Simulation summary

[AM05] Rb₂LiAlF₆ in #164: computed minimum vertical band gap = 6.964 eV
[RS-DDH] TiSi₃C₄ in #160: computed minimum vertical band gap = 2.266 eV
[evGW@r2SCAN] NaAgF₆ in #148, uniaxial strain ∥ [11̄00]: +2%: computed minimum vertical band gap = 6.803 eV
[PBEsol+D3(BJ)] 33R-SiC in R3m, +3% biaxial strain in the (0001) plane, other dimensions held: computed minimum vertical band gap = 2.922 eV; vs observed: unstrained SiC (cubic, F-43m): smallest direct gap 6.0 eV (300 K)
[DFT (PBEsol)] SiO2 in Pbca: computed minimum vertical band gap = 5.726 eV; vs observed: SiO2 (P42/mnm): optical gap 8.75 eV (single crystal, 290 K, optical absorption threshold)
[HISS+SOC] Mg₂HgZn₂S₅ in #119, P = 1.5 GPa: computed minimum vertical band gap = 3.088 eV
[hybrid DFT (HSE06)] half-Heusler TiPdSn: computed minimum vertical band gap = 1.650 eV
[SCAN] LiTaN₂ in #122: computed minimum vertical band gap = 2.843 eV